Calculated properties

barium tetragermanate (P321, #150), -1.6% biaxial strain in the (11-20) plane
functional: r2SCAN meta-GGA
lattice parameter a: 11.55 angstrom
unit-cell parameter c: 4.679 angstrom
ρ: 5.188 g cm⁻³
⟨d_NN⟩: 1.824 angstrom
minimum first-shell distance around Ge: 1.734 angstrom
longest Ge–neighbour distance in the first coordination sphere: 1.902 angstrom
experimental value: unstrained BaGe4O9 (P321): a = 11.61, c = 4.74 Å (X-ray powder diffraction); unstrained BaGe4O9 (hexagonal): density = 5.09 g/cm³

Zr3NiGa2Al3 (P-62m, #189)
functional: SevenNet-l3i5 (machine-learned potential)
isotropic shear modulus μ (Hill approximation): 37.65 GPa
VRH Young's modulus: 102.2 GPa
stiffness matrix element C11: 161.7 GPa
stiffness matrix element C12: 90.33 GPa
stiffness matrix element C13: 102.1 GPa
stiffness matrix element C33: 155.0 GPa

Ru2B3 (P6_3/mmc, #194), +1% biaxial strain in the (11-20) plane
functional: DFT (PBEsol)
density of electronic states g(E) within roughly 0.2 eV on either side of the Fermi level: 0.209 states/eV per atom
strain energy per atom: 3.898 meV/atom
direction-averaged in-plane stress σ_ip (positive for tension): 6.851 GPa

L10 CoPt (P4/mmm), +2.25% shear strain between [100] and [001]
functional: DFT (PBEsol)
net spin moment: 1.1 μ_B/atom
experimental value: unstrained CoPt (P4/mmm): net moment = 1.2 μB/atom

In2Ga2B4AsP7 (P1), P1 order with 32% unlike pairs
functional: PBEsol0
remark: doubtful: a label or description may not fit the structure that was computed
theoretical band gap E_g: 1.7 eV

cobalt distannide (I4/mcm, #140), -0.8% biaxial strain in the (100) plane
functional: SevenNet-l3i5 (machine-learned potential)
strain energy per atom: 0.901 meV/atom
direction-averaged in-plane stress σ_ip (positive for tension): -0.994 GPa

Rh2Cu7 (Fmmm)
functional: r2SCAN meta-GGA
softest optical mode frequency at q = 0 (negative if unstable): 123.8 cm⁻¹

HgCd2S2Se (R3m, #160)
functional: DFT (PBEsol)
average volume per atom: 26 Å³ per atom

C4H6As10 (P2_1/c, #14), at 0.5 GPa
functional: r²SCAN+D3(BJ)
average volume per atom: 17 Å³ per atom

GeSiC2 (R3m), at 3 GPa
functional: r²SCAN+rVV10
theoretical band gap E_g: 0.0 eV

MgZn3STe3 (Amm2, #38)
functional: DFT (PBEsol)
ΔH_f: -0.5 eV atom⁻¹

La2Mn2O5 (Pbam, #55), +1.5% shear strain between [001] and [010]
functional: SevenNet-0 (machine-learned potential)
strain energy per atom: 0.353 meV/atom
τ: 0.500 GPa

V4Pt (Fmmm), at 12 GPa
functional: HSE06 hybrid DFT
average volume per atom: 13 Å³ per atom

alpha-PbO (P4/nmm)
functional: r²SCAN+rVV10
lattice parameter a: 3.978 angstrom
unit-cell parameter c: 5.011 angstrom
ρ: 9.346 g cm⁻³
⟨d_NN⟩: 2.315 angstrom
minimum first-shell distance around Pb: 2.315 angstrom
longest Pb–neighbour distance in the first coordination sphere: 2.315 angstrom
experimental value: a = 3.967, c = 4.994 Å (30 K, diffraction), density = 9.43 g/cm³ (tetragonal, after shock compression)

InSe (I4/mmm), +1% biaxial strain in the (001) plane
functional: r2SCAN meta-GGA
average volume per atom: 25 Å³ per atom

MgHg3Te4 (R3m, #160)
functional: DFT-LDA
ΔH_f: -0.3 eV atom⁻¹

AgMgInTe3 (Cm, #8)
functional: DFT-LDA
ΔH_f: -0.3 eV atom⁻¹

WMo2O8 (C2/m, #12)
functional: HSE06 hybrid DFT
density of electronic states g(E) within roughly 0.4 eV on either side of the Fermi level: 0.195 states/eV per atom

NaFeAlH6 (P312), -0.75% biaxial strain in the (0001) plane
functional: TASK
remark: doubtful
hole effective mass (harmonic mean over directions): 6.689 m0

SnSi8C (R3m, #160)
functional: r2SCAN meta-GGA
remark: doubtful
density of electronic states g(E) within roughly 0.2 eV on either side of the Fermi level: 0.090 states/eV per atom

Ti2Ta3V3 (Immm, #71), at 5 GPa
functional: PET-OMat-S (machine-learned potential)
average volume per atom: 16 Å³ per atom

Ca3NiMnO6 (R-3c, #167), -2.4% biaxial strain in the (11-20) plane
functional: MACE-MPA-0 (machine-learned potential)
remark: not the ground state
average volume per atom: 11 Å³ per atom

CdIn4P4Se (R3m)
functional: PET-MAD-S 1.6 (machine-learned potential)
stiffness matrix element C44: 22.11 GPa
Hill-averaged Poisson ratio: 0.311
longitudinal wave velocity of the polycrystalline aggregate: 4.437 km/s
speed of sound (shear waves, polycrystal): 2.322 km/s
θ_D from the mean sound velocity: 260.2 K

V2Se3 (C2/m, #12)
functional: vdW-DF2
remark: doubtful: the average over energy may be far from the value at the Fermi level itself, and can even change the other way
density of electronic states g(E) within roughly 0.2 eV on either side of the Fermi level: 0.419 states/eV per atom